tetragonal potassium pentafluoroaluminate (K2AlF5) (space group P4/mmm, #123) | r2SCAN | atomic volume 16.0 Å³/atom [experimental value: volume = 16.45 Å³/atom (diffraction)]
NaMg2Zn2Sb3 (space group R-3m) | r2SCAN+rVV10 | G-modulus 23 GPa | Young's modulus of elasticity 56 GPa
tetragonal VCrSb4 (space group P4/nbm, #125) | r2SCAN | atomic volume 21.3 Å³/atom
V2N (space group Pmmn) | r2SCAN+D3 | highest magnetic moment on any atom 0.51 Bohr magnetons | magnetization 0.00 T | magnitude of the spin polarization at the Fermi level 0.0 % | energy of the lowest non-ferromagnetic order relative to the ferromagnetic state -8 meV per magnetic atom